First-principles data

Compound & Space group & Case & Method & Remark & Result & observed \\
\hline
Li4ICl3 & Pm-3m, cubic & - & PBEsol & - & ΔH_f -1.69 eV per atom & - \\
Hf2N2S & P-3m1, trigonal & - & PBEsol & - & average volume per atom 13.9 Å³ per atom & - \\
WAlN2 & P3m1, trigonal & - & PET-OMat-S (machine-learned potential) & - & ΔH_f -0.70 eV per atom & - \\
sphalerite (zinc(II) sulfide) & - & +2.4% (001) biaxial strain, out-of-plane dimension fixed & PBEsol & - & hole eff. mass (directional harmonic avg.) 0.344 m_e; total energy per atom referenced to zero strain 9.226 meV/atom & unstrained ZnS (zincblende, F-43m): hole mass 0.59 m_e (300 K) \\
wurtzite AlN & P63mc & +1% biaxial strain in the (10-10) plane & PBE+D4 & - & average volume per atom 10.5 Å³ per atom & unstrained AlN (P63mc): volume 10.43 Å³/atom (diffraction) \\
δ-TiH2 & Fm-3m & - & PBEsol & - & ΔH_f -0.61 eV per atom & formation enthalpy -130.3 kJ/mol (reaction calorimetry with H2 gas at 323 K) \\
antifluorite lithium telluride & - & - & PBE & - & average volume per atom 23.1 Å³ per atom & volume 22.93 Å³/atom (diffraction) \\
Ba3Al3Si2GeH3 & R3, rhombohedral & - & PBEsol & - & ΔH_f -0.52 eV per atom & - \\
WGeV & I4mm & - & SevenNet-l3i5 (machine-learned potential) & without LO-TO splitting & highest phonon wavenumber at q = 0 (without LO–TO splitting) 222 cm-1 & - \\
KAgCl2 & P4/mmm & - & PBEsol & - & average volume per atom 24.5 Å³ per atom & - \\
antiperovskite Ca3NSb & - & uniaxially strained by +0.8% along [001] & RPBE & - & computed energy band gap 0.49 eV & - \\
beta-NiZn & Pm-3m, cubic & - & r2SCAN & - & average volume per atom 11.6 Å³ per atom & volume 12.30 Å³/atom (diffraction) \\